Simulation summary

| compound | space group | case | theory | volume [Å³ per atom] | measured |
|---|---|---|---|---|---|
| Co5Ru2 | C2/m, no. 12 | - | DFT (PBEsol) | 11.0 | - |
| CaFe2C2 | I4/mmm, no. 139 | under 6 GPa | DFT (PBEsol) | 11.1 | - |
| TiFeNi2 | I4/mmm, no. 139 | - | PET-OMat-S (machine-learned potential) | 12.1 | - |
| MoCoGe | Pnma, no. 62 | - | r2SCAN meta-GGA | 13.2 | - |
| Pd3Al | Pm-3m, no. 221 | - | BEEF-vdW | 15.2 | - |
| K2N2Cl | C2/m, no. 12 | uniaxial strain ∥ [100]: +0.75% | PET-OMAD-S (machine-learned potential) | 23.4 | - |
| TaPd | P4/nmm, no. 129 | uniaxial strain ∥ [100]: -1% | PET-OMat-S (machine-learned potential) | 16.7 | - |
| In3Al2GaN5Sb | Cm, no. 8 | - | r2SCAN meta-GGA | 16.1 | - |
| ordered ReS0.5Se0.5Te | P3m1, no. 156 | - | r2SCAN+rVV10 | 22.2 | - |
| C4H4N8 | P2_1/c, no. 14 | under 0.5 GPa | r2SCAN+D3(BJ) | 9.8 | C4H4N8 (P21/c) at ambient pressure: volume 10.39 Å³/atom (93 K, diffraction) |
| C4H12Br4FeAs | F-43m, no. 216 | under 3 GPa | HSE06+D3 | 12.8 | - |
| TaCo6Cu | P4/mmm, no. 123 | uniaxial strain ∥ [001]: +3% | MACE-MPA-0 (machine-learned potential) | 11.8 | - |
| Hf3PtS4Te4 | P2/m, no. 10 | - | rev-vdW-DF2 | 25.7 | - |
| V4Ni | Fmmm, no. 69 | under 12 GPa | r2SCAN+rVV10 | 11.9 | - |
| ordered Zr2.5Ti1.5CoAg3 | I4mm, no. 107 | under 10 GPa | DFT (PBEsol) | 16.0 | - |
| Ti3W2Rh | I4/mmm, no. 139 | I4/mmm site ordering, fraction of unlike pairs = 67% | DFT (PBEsol) | 15.0 | - |